DFT results

TaW$_3$Si$_8$ (Cmmm, no. 65); PBE; computed bandgap: 0.00 eV
LiNbO3-type ZnSnO3 (R3c); PBE (remark: doubtful: it includes the strain energy of another functional's geometry); formation energy from the elements: -1.38 eV atom⁻¹
CdCrGe (Pnma, no. 62); PBE; net spin moment: 1.05 μB per atom
Cu$_2$OS (P$\bar{6}$m2, no. 187), pressure: 10 GPa; PBEsol; cell length a: 3.068 Å; c-axis lattice parameter: 5.386 Å; density ρ: 6.626 g cm⁻³; mean nearest-neighbour distance: 2.187 Å; average nearest-neighbor distance at the 8-coordinate Cu site: 2.344 Å
Pb$_4$C$_3$Ge (Amm2, no. 38); r²SCAN; average DOS within approximately ±0.2 eV of the Fermi level: 0.167 states/eV per atom
In$_2$GaAl$_3$N$_6$ (Cm, no. 8), uniaxially strained by -2.4% along [100]; PBEsol; computed E$_g$ (direct): 1.610 eV
Ta$_2$WPtSi$_4$ (Pm, no. 6), uniaxially strained by -1.5% along [010]; PBE; longest W bond length in the first coordination shell: 2.632 Å; mean lateral strain ε$_{lat}$: 0.728 %
AuAlSe2, sheet, +0.75% biaxial strain in its plane; MACE-MPA-0 (machine-learned potential) (remark: doubtful: it relaxed to a cell whose proportions differ from the given one's by over 8%); energy difference ΔE with respect to the unstrained lattice: 0.704 meV atom⁻¹; average in-plane stress (tensile positive): 0.327 N/m
WS3 (P6/mmm); PBE+D3(BJ); average DOS within approximately ±0.4 eV of the Fermi level: 0.533 states/eV per atom; E − E(P4/nmm): 15.60 meV atom⁻¹
FeOsBi$_2$I$_2$ (P2/m, no. 10); SevenNet-0 (machine-learned potential) (remark: without LO-TO splitting); top zone-centre optical mode: 159 1/cm
AlB2-type YB2 (P6/mmm), -1.5% uniaxial strain along [1-100]; PBEsol; average DOS within approximately ±0.2 eV of the Fermi level: 0.332 states/eV per atom; Fermi velocity averaged over the Fermi surface: 6.054 10⁵ m/s; energy difference ΔE with respect to the unstrained lattice: 3.361 meV atom⁻¹; applied uniaxial stress (σ > 0 for tension): -5.676 GPa
La$_2$TaAsO$_8$ (Cm, no. 8), -3% (001) biaxial strain; PBEsol; longest O bond length in the first coordination shell: 1.983 Å; strain perpendicular to the (001) plane: 4.231 %
rock salt HfN, uniaxially strained by -3% along [001]; PBE (remark: doubtful); energy difference ΔE with respect to the unstrained lattice: 20.11 meV atom⁻¹
In$_2$NP (P$\bar{6}$m2, no. 187); MACE-MPA-0 (machine-learned potential) (remark: doubtful: it includes the strain energy of another functional's geometry); formation energy from the elements: 0.57 eV atom⁻¹
CoPd$_3$Cu$_2$Sn$_6$ (P$\bar{3}$m1, no. 164), uniaxially strained by -3% along [0001]; AM05 (remark: doubtful: the average over energy may be far from the value at the Fermi level itself, and can even change the other way); average DOS within approximately ±0.4 eV of the Fermi level: 0.495 states/eV per atom
4H-Si (P6$_3$/mmc, no. 194); Tersoff (force field); modulus of rigidity (Hill average): 51.87 GPa; Young's modulus (Voigt–Reuss–Hill average): 132.2 GPa; C$_{11}$: 172.1 GPa; C$_{12}$: 69.52 GPa; C$_{13}$: 51.80 GPa; C$_{33}$: 189.8 GPa [lab value: Si (Fd-3m): Young's modulus 160 GPa (298 K); Si (phase not stated): shear modulus 66.5 GPa (isotropic average)]
w-BN (P6$_3$mc, no. 186); RPBE; cell volume per atom: 6.0 Å3/atom [lab value: BN (F-43m): volume 5.91 Å³/atom (diffraction)]
CrCS (Pmn21), -0.8% biaxial strain in the (001) plane; PBEsol; cell volume per atom: 10.6 Å3/atom
CoHfO$_3$ (R$\bar{3}$, no. 148); PET-OMat-S (machine-learned potential); modulus of rigidity (Hill average): 59.21 GPa; Young's modulus (Voigt–Reuss–Hill average): 157.1 GPa; C$_{11}$: 274.2 GPa; C$_{12}$: 152.0 GPa; C$_{13}$: 88.74 GPa; C$_{33}$: 196.9 GPa
FePtNi (Imm2, no. 44); PBEsol; cell volume per atom: 12.4 Å3/atom
NaCuCl$_2$ (R$\bar{3}$m, no. 166); PBEsol; effective mass of electrons: 0.33 m_e
HfTa$_3$Si$_4$ (Pmmm, no. 47); PET-OMAD-S (machine-learned potential) (remark: without LO-TO splitting); top zone-centre optical mode: 387 1/cm
rutile SnO$_2$ (P4$_2$/mnm, no. 136), +2% (001) biaxial strain; PBE; cell volume per atom: 13.0 Å3/atom [lab value: unstrained SnO2 (P42/mnm): volume 11.97 Å³/atom (diffraction)]
NbV2MoS6 (R3); PBEsol; average DOS within approximately ±0.2 eV of the Fermi level: 0.670 states/eV per atom; spin polarisation in the vicinity of the Fermi level: 17.46 %; largest atomic spin magnetic moment: 0.433 Bohr magnetons